Computed values

Compound  Symmetry  Case  Functional  Remark  Result  experimental value
Co (cobalt)  -  slab model of the (001) surface, thickness ~10 Å, Pt replacing the outermost Co atoms  PBEsol  doubtful  N(E) within ~0.2 eV of E_F 1.196 states/eV per atom; DOS spin polarization near E_F -61.37 %; highest spin magnetic moment among all atomic sites 1.794 Bohr magnetons  -
Na₂O₆IBr  P2₁  -  HSE03  doubtful: it includes the strain energy of another functional's geometry  mixing energy relative to NaO₃Br and NaO₃I in the P213 structure 4.495 meV per atom  -
rock salt indium(III) nitride  -  (001)-oriented surface, thickness t = 11.6 Å  PET-OMAD-S (machine-learned potential)  -  surface energy per unit area 0.84 J m-2  -
Sn₂SSe  Pmn2₁  (100)-oriented surface, thickness t = 8.2 Å  HSE06  -  VBM depth below vacuum 5.47 eV  -
γ-silver(I) iodide  -  -  PBE  -  a-axis lattice constant 6.624 Å; ρ 5.365 g/cm^3; average nearest-neighbour interatomic distance 2.868 Å; average distance from Ag to its 4 nearest neighbors 2.868 Å  a = 6.496 Å (miersite, sphalerite type, 298 K, X-ray diffraction), density 5.69 g/cm³ (miersite, cubic, 298 K, X-ray cell volume)
3C-aluminum nitride  -  (110)-oriented surface, thickness t = 7.8 Å  PBE0@PBE  -  CBM depth below vacuum 2.55 eV  AlN (wurtzite, P63mc): electron affinity 1.9 eV (298 K)
AlB2-type magnesium diboride  -  Ga substitutional on Mg (Ga_{Mg}), 1 in every 8 substituted  MACE-MPA-0 (machine-learned potential)  -  substitutional energy 1.22 eV  -
Si3C  P3m1  (11-20) surface, 3.4 Å film  PBE+D3(BJ)  -  VBM depth below vacuum 4.74 eV  -
SiO₂ (silicon dioxide)  P6₃22  neutral vacancy on the O sublattice (V_{O}) (site 2 of 2), supercell of 36 atoms, under silicon-rich conditions  PET-OMat-S (machine-learned potential)  -  formation energy 1.08 eV  -
Mn₆Ni₁₆Ge₇  Fm3̄m  Pb substitutional on Ge (Pb_{Ge}) (site 1 of 2), 1 in every 7 substituted  PBEsol  -  N(E) within ~0.4 eV of E_F 0.671 states/eV per atom; total magnetization of the cell 23.8 Bohr magnetons; highest spin magnetic moment among all atomic sites 3.611 Bohr magnetons  -
Ge₄Si  C2/m  (100)-oriented surface, 11.5-Å-thick slab passivated with hydrogen  HSE06@PBE  -  theoretical bandgap 1.60 eV  bulk Ge0.8Si0.2 (diamond, random alloy, Fd-3m): band gap 0.85 eV (300 K)
CdInAlO4  Cm  neutral Cd vacancy, under -1.6% of biaxial strain in the (11-20) plane (on the ordered crystal's own axes), 28-atom cell  PBEsol+D3(BJ)  -  total magnetization of the cell 2 Bohr magnetons; highest spin magnetic moment among all atomic sites 0.400 Bohr magnetons  -